Calculated properties

compound & symmetry & system & experiment & theory & remark & result \\
\hline
MgZnO$_{2}$ & P$\bar{6}$m2, no. 187 & P = 2 GPa & - & DFT-LDA & - & atomic volume 10.7 Å³/atom \\
Y4SiGeS2 & I-4m2 & - & - & DFT-LDA & - & formation enthalpy -1.61 eV/atom \\
Nb2Ag & I4/mcm & on the lattice of Nb2Pd & - & DFT-LDA & doubtful: the average over energy may be far from the value at the Fermi level itself, and can even change the other way & average DOS within approximately ±0.2 eV of the Fermi level 1.119 states/eV per atom \\
InSc & P4/mmm, no. 123 & - & - & r2SCAN meta-GGA & doubtful & mean carrier speed at the Fermi energy 3.217 10⁵ m/s \\
Cd$_{3}$BeS$_{3}$Te & P3m1, no. 156 & - & - & DFT (PBEsol) & - & Voigt–Reuss–Hill shear modulus 7.37 GPa; aggregate Young's modulus Y (VRH) 21.18 GPa; elastic modulus C$_{11}$ 58.11 GPa; elastic modulus C$_{12}$ 54.76 GPa; elastic modulus C$_{13}$ 43.30 GPa; elastic modulus C$_{33}$ 121.1 GPa \\
La3O4I & P4/mmm & on the lattice of La3O4At & - & SG4 & without LO-TO splitting & ω$_{max}$(Γ) 503 1/cm \\
TiRhCu & C2/c, no. 15 & +4.5% (010) biaxial strain & - & HSE06 hybrid DFT & without LO-TO splitting & ω$_{max}$(Γ) 266 1/cm \\
CaMg3H4As4 & P2 & - & - & vdW-DF-cx & - & lowest zone-center optical phonon frequency (negative if imaginary) 65.30 1/cm \\
Mg2Si & Fm-3m & -1.2% uniaxial strain along [001] & unstrained Mg2Si (Fm-3m): volume 21.34 Å³/atom (diffraction) & PET-OMAD-S (machine-learned potential) & - & atomic volume 20.9 Å³/atom \\
Ti$_{3}$Ta$_{3}$Al$_{2}$C$_{4}$ & P$\bar{3}$m1, no. 164 & - & - & r2SCAN meta-GGA & - & atomic volume 13.0 Å³/atom \\
CoSnCl$_{5}$F & P1, no. 1 & P = 0.5 GPa & - & PBEsol+U & - & net spin moment 0.38 μ_B/atom \\
TiPtCu$_{2}$ & P4/mmm, no. 123 & - & - & r2SCAN meta-GGA & - & average DOS within approximately ±0.2 eV of the Fermi level 1.243 states/eV per atom; mean carrier speed at the Fermi energy 2.495 10⁵ m/s; directionally averaged bare plasma frequency 4.723 eV; ab-plane unscreened plasma frequency 4.925 eV; free-carrier plasma energy in the c direction 4.292 eV; direction-averaged ρλ 7.423 10⁻¹⁶ Ω m² \\
AlInSb$_{2}$ & P$\bar{4}$m2, no. 115 & - & - & B3PW91 & - & theoretical bandgap energy 1.48 eV \\
TiAg$_{5}$ & P4/mmm, no. 123 & lattice fixed to that of HfAg$_{5}$ & - & HSE06 hybrid DFT & - & lowest zone-center optical phonon frequency (negative if imaginary) -50.80 1/cm \\
Mg$_{3}$Zn$_{2}$S$_{4}$Te & P1, no. 1 & - & - & AM05 & - & harmonic average of the effective mass of holes over crystal directions 0.584 m₀; mixing enthalpy with respect to I$\bar{4}$ Zn$_{5}$S$_{4}$Te and I$\bar{4}$ Mg$_{5}$S$_{4}$Te 18.61 meV per atom \\
KGaGeBrCl$_{5}$ & P1, no. 1 & - & - & HSE06 hybrid DFT & - & theoretical bandgap energy 3.75 eV \\
Zn3Se2Te & Imm2 & -3% biaxial strain in the (001) plane & - & r2SCAN meta-GGA & - & cell parameter a 3.996 Å; b-axis length 11.97 Å; c-axis lattice parameter 5.997 Å; ρ 5.575 g/cm^3; mean nearest-neighbor separation 2.465 Å; minimum first-shell coordination distance d$_{min}$ of Zn 2.436 Å \\
Ra2YMoO6 & Fm-3m & -0.75% biaxial strain in the (001) plane & - & r2SCAN+rVV10 & - & average DOS within approximately ±0.2 eV of the Fermi level 0.375 states/eV per atom; strain energy 1.753 meV per atom; average in-plane normal stress (+ tensile, − compressive) -2.550 GPa \\
c-boron nitride & - & -0.5% uniaxial strain parallel to [111] & - & PET-OMat-S+D3(BJ) (machine-learned potential) & - & strain energy 0.539 meV per atom; longitudinal stress in uniaxial tension (+) or compression (−) -5.377 GPa \\
TiBiTe2 & P-6m2 & - & - & LDA (VWN) & - & theoretical bandgap energy 0.00 eV \\
MgLu$_{2}$SnO$_{6}$ & R$\bar{3}$, no. 148 & - & - & SevenNet-0 (machine-learned potential) & - & bulk modulus B$_{0}$ 105 GPa \\
Ta3Au2 & I4/mmm & - & - & DFT-LDA & - & average DOS within approximately ±0.2 eV of the Fermi level 0.618 states/eV per atom \\
Zr$_{3}$CuZn$_{2}$ & P4/mmm, no. 123 & lattice fixed to that of Ti$_{3}$CuZn$_{2}$ & - & r2SCAN meta-GGA & - & theoretical bandgap energy 0.00 eV \\
α-elemental tin & - & -1% (111) biaxial strain & - & PET-MAD-S 1.6 (machine-learned potential) & - & strain energy 1.768 meV per atom; average in-plane normal stress (+ tensile, − compressive) -0.812 GPa \\